KCo<sub>2</sub>Se<sub>2</sub> in I4/mmm, tetragonal by DFT-PBEsol → crystallographic density D<sub>x</sub> 5.534 g cm⁻³, mean nearest-neighbour distance 2.514 Å, cell length a 3.810 Å, lattice parameter c 13.02 Å, mean Co-site bond distance (CN = 4) 2.312 Å; vs measured: a = 3.841, c = 13.802 Å (synchrotron powder diffraction)
Ti<sub>2</sub>Ag in I4/mmm, tetragonal by DFT-PBEsol → crystallographic density D<sub>x</sub> 6.816 g cm⁻³, mean nearest-neighbour distance 2.803 Å, cell length a 2.877 Å, lattice parameter c 11.98 Å, mean Ti-site bond distance (CN = 12) 2.846 Å; vs measured: a = 2.96, c = 11.85 Å (MoSi2 type (C11b), converted to the accepted unit cell)
PbGe2Se3 in P-3m1 by DFT-PBE → crystallographic density D<sub>x</sub> 6.519 g cm⁻³, mean nearest-neighbour distance 2.890 Å, cell length a 4.119 Å, lattice parameter c 10.22 Å, mean Ge-site bond distance (CN = 6) 2.855 Å
LiAlPI in P63mc by DFT-PBEsol → crystallographic density D<sub>x</sub> 3.118 g cm⁻³, mean nearest-neighbour distance 2.415 Å, cell length a 4.233 Å, lattice parameter c 13.16 Å, mean I-site bond distance (CN = 4) 2.936 Å
ordered HgS<sub>0.5</sub>Se<sub>0.5</sub> in R-3m, rhombohedral by rVV10 → crystallographic density D<sub>x</sub> 8.936 g cm⁻³, mean nearest-neighbour distance 2.858 Å, cell length a 4.061 Å, lattice parameter c 20.00 Å, minimum nearest-neighbour distance for Hg 2.839 Å
ordered In<sub>0.75</sub>Al<sub>0.25</sub>N in P-43m, cubic by DFT-PBEsol → crystallographic density D<sub>x</sub> 6.306 g cm⁻³, mean nearest-neighbour distance 2.007 Å, cell length a 4.828 Å, mean In-site bond distance (CN = 4) 2.154 Å
B2 cobalt aluminide, uniaxial [001] strain of +1.5% by DFT-PBEsol → crystallographic density D<sub>x</sub> 6.308 g cm⁻³, mean nearest-neighbour distance 2.449 Å, shortest Al–X distance (X in the first shell) 2.449 Å, maximum first-shell Al–neighbour separation r<sub>max</sub> 2.449 Å, average transverse strain -0.450 %; vs measured: unstrained CoAl (B2, Pm-3m): density 6.14 g/cm³ (from lattice parameters)
ordered FeSe<sub>0.5</sub>Te<sub>0.5</sub> in P3m1, trigonal by DFT-PBE → crystallographic density D<sub>x</sub> 7.082 g cm⁻³, mean nearest-neighbour distance 2.613 Å, cell length a 3.770 Å, lattice parameter c 6.064 Å, mean Fe-site bond distance (CN = 7) 2.667 Å